Simulation summary

Within PET-OMat-S (machine-learned potential), MnCu3 (space group P4/mmm) (remark: not the ground state) is found to have a bulk modulus K of 114 GPa.

Within r2SCAN meta-GGA, MgInAlO4 (space group R3m) (at 1.5 GPa) is found to have a volume per atom of 11.0 Å³/atom.

beta-gallium(III) nitride was studied in r2SCAN meta-GGA, where its volume per atom equals 11.7 Å³/atom. When GaN (P63mc) is measured, the volume is 11.52 Å³/atom (diffraction).

rhombohedral Sr$_{2}$N (strontium subnitride) (space group R-3m, rhombohedral) was studied in DFT (PBEsol), where its volume per atom equals 28.6 Å³/atom.

Within GFN1-xTB (tight binding), Ga3Al3As5Sb (space group P3m1) (-2% biaxial strain in the (0001) plane) (remark: without LO-TO splitting) is found to have a highest optical phonon frequency at Γ of 358 cm-1.

Within MACE-MPA-0+D3(BJ) (machine-learned potential), monoclinic HfZrTi$_{2}$O$_{8}$ (space group Pm, monoclinic) (biaxial ε$_{∥}$ = -1%, (001) plane) is found to have a volume per atom of 11.6 Å³/atom.

Within HSE06 hybrid DFT, Al4P2AsSb (space group R3m) is found to have a computed band gap E$_{g}$ of 0.88 eV.

InWO3 (space group Pm-3m) (started as R3c) was studied in DFT (PBEsol), where its E$_{form}$ equals -1.62 eV per atom.

tetragonal NbRu (at 3 gigapascals) was studied in DFT (PBE) (remark: without LO-TO splitting), where its highest optical phonon frequency at Γ equals 151 cm-1.

KF (space group Fm-3m) was studied in SevenNet-0 (machine-learned potential), where its volume per atom equals 19.9 Å³/atom. Experimentally, it has a volume of 19.11 Å³/atom (diffraction).

monoclinic Ga$_{5}$InN$_{6}$ (space group C2/m, monoclinic) was studied in DFT (PBEsol), where its calculated density equals 7.551 g/cm³, its average distance from each atom to its closest neighbor equals 2.079 Å, its length of lattice vector a equals 10.08 Å, its b-axis lattice constant equals 3.030 Å, its length of lattice vector c equals 8.699 Å and its interaxial angle β in the conventional cell equals 115.0 °.

Within PET-OMat-S+D3(BJ) (machine-learned potential), trigonal ordered Hf$_{0.5}$Zr$_{0.5}$S$_{2}$ (space group P3m1, trigonal) is found to have an E$_{form}$ of -1.68 eV per atom.